Simulation summary

Sr3Ca3Sn10 (space group C2); r²SCAN; theoretical band gap E_g: 0.00 eV
Heusler ZrNi2Ga (space group #225); PBEsol+DMFT; theoretical band gap E_g: 0.00 eV; vs measured: band gap 0 eV (a metal, no gap)
CsMnBr3 (space group P63/mmc); HISS (remark: not the ground state); theoretical band gap E_g: 4.71 eV
Rb4KH5 (11-20) (space group #166), 8.3 Å thick film; HISS; theoretical band gap E_g: 3.50 eV